Calculated properties

HSE06@PBE run on rhombohedral HgBaO₂ [No. 166] finished: theoretical smallest direct gap = 4.067 eV
LDA run on baddeleyite (zirconia) finished: volume = 11.4 Å³/atom [measured: volume 11.88 Å³/atom (diffraction)]